Computed values

formula; space group; system; method; remark; result; measured
cubic Be₄CuZn; F4̄3m, #216; -; SCAN; doubtful: it includes the strain energy of another functional's geometry; ΔEf -0.1 eV/atom; -
diamond cubic Si; Fd-3m; neutral Si interstitial, 32-atom cell, from the pure elements; GGA-PBE; doubtful: it includes the strain energy of another functional's geometry; defect formation enthalpy ΔHf 4.0 eV; -
rutile chromium(IV) oxide; -; point defect Al_Cr, on 1 of 8 sublattice sites; HSE06; -; "net spin magnetisation per cell 13 μ_B; max. atomic spin moment ms 2.328 μ_B"; -
trigonal ordered HfS₀.₅Se₀.₅Te; P3m1, #156; -; PBE+D3(BJ); doubtful: the average over energy may be far from the value at the Fermi level itself, and can even change the other way; density of states within about 0.4 eV of the Fermi energy 0.419 states/eV per atom; -
pyrite-type palladium disulfide; Pa3̄, #205; -; GGA-PBE; -; volume 18 Å3/atom; PdS2 (Pbca): volume = 18.99 Å³/atom (diffraction)
CdCl2-type NiCl2; R-3m; under -2% of biaxial strain in the (0001) plane; WC; -; "calculated maximum gap around the Fermi energy 0.783 eV; calculated ε(lowest unoccupied) − ε(highest occupied) 0.783 eV"; unstrained NiCl2 (R-3m): band gap = 4.7 eV
TiMoCo6; P-6m2; neutral Co vacancy (site 1 of 2), 24-atom cell; GGA-PBE; -; "average outward movement of the atoms coordinating the defect site -0.021 Å; largest displacement of a host atom 0.114 Å"; -
(110)-oriented orthorhombic Fe₂PtPd surface; Pmmm, #47; 4.3 Å thick; GGA-PBEsol; -; total magnetic moment per atom 1.7 Bohr magnetons per atom; -